Computed values

Formula & Space group & Case & measured & Method & Remark & Calculated bandgap energy [eV] \\
\hline
MgTi$_{2}$C & R-3m & - & - & HSE06 hybrid DFT & - & 0.00 \\
(001)-oriented CrB-type MnB surface & - & 8.8 Å slab & bulk MnB (Pnma): band gap = 0 eV (a metal, no gap) & HSE06 hybrid DFT & - & 0.00 \\
(10-10)-oriented Sc$_{2}$Rh$_{4}$ZnSn surface & R-3m & 5.1 Å slab & - & r²SCAN+rVV10 & - & 0.00 \\
TeSe$_{2}$ & C2/m & 2D sheet, 1 ML & - & rVV10 & - & 1.36 \\
MnFe3Co & Imm2 & (100) surface, 4.8 Å film & - & HSE06 hybrid DFT & - & 0.00 \\
ZrB12 & Fm-3m & (001) surface, 3.7 Å film & bulk ZrB12 (Fm-3m): band gap = 0 eV (a metal, no gap) & sX-LDA & - & 0.00 \\
(110)-oriented Sc$_{2}$TiZn$_{3}$ surface & P4/mmm & 6.9 Å slab & - & DFT (PBEsol) & - & 0.00 \\
inverse Heusler Fe$_{2}$CoGe & - & - & - & r2SCAN meta-GGA & - & 0.00 \\
(11-20)-oriented InAl$_{2}$NAs$_{2}$ surface & P3m1 & 9.6 Å slab & - & HSE06 hybrid DFT & - & 1.31 \\
(10-10)-oriented ScS surface & P6$_{3}$/mmc & 6.1 Å slab & bulk ScS (Fm-3m): band gap = 0 eV (a metal, no gap) & DFT (PBEsol) & - & 0.00 \\
(100)-oriented Mo$_{3}$IrPt$_{2}$ surface & P2/m & 14.6 Å slab & - & r2SCAN meta-GGA & - & 0.00 \\
Mg$_{2}$YAg & - & (110)-oriented film, thickness ≈ 7 Å, In substituted for the outermost Mg & - & optPBE-vdW & - & 0.00 \\
AuAl & P4/nmm & (101) surface, 8.8 Å film & bulk AuAl (phase not stated): band gap = 0 eV (metallic, no gap) & DFT-LDA & - & 0.00 \\
GeBi$_{2}$S$_{2}$Te$_{2}$ & R3m & 2D sheet, 1 ML & - & HSE06 hybrid DFT & - & 1.23 \\
Cs$_{2}$InCrI$_{3}$Cl$_{3}$ & Fmm2 & - & - & HSE06 hybrid DFT & - & 1.43 \\
(11-20)-oriented Fe$_{7}$Co surface & P-6m2 & 4.9 Å slab & - & HSE06 hybrid DFT & doubtful & 0.00 \\
HfGe & Fm-3m & - & HfGe (Pnma): band gap = 0 eV (metallic, no gap) & sX-LDA & - & 0.00 \\
TiNi$_{2}$Te$_{3}$ & P2$_{1}$/m & - & - & DFT-LDA & - & 0.00 \\
Fr2WOCl5 & I4mm & - & - & HSE06 hybrid DFT & - & 0.00 \\
(001)-oriented Ba$_{6}$Mg$_{2}$In surface & Fmmm & 9.1 Å slab & - & HSE06 hybrid DFT & - & 0.00 \\
(101)-oriented AuCuIn$_{4}$ surface & P4/mmm & 14.8 Å slab & - & HSE06 hybrid DFT & - & 0.00 \\
Rh2Cu5 & C2/c & (110) surface, 8.3 Å film & - & mBEEF & - & 0.00 \\
(001)-oriented YHfSb surface & P4/nmm & 8.1 Å slab & - & HSE12s & - & 0.00 \\
Rb$_{2}$GeClBr$_{3}$ & Immm & - & - & GW (G0W0 from r²SCAN) & - & 2.24 \\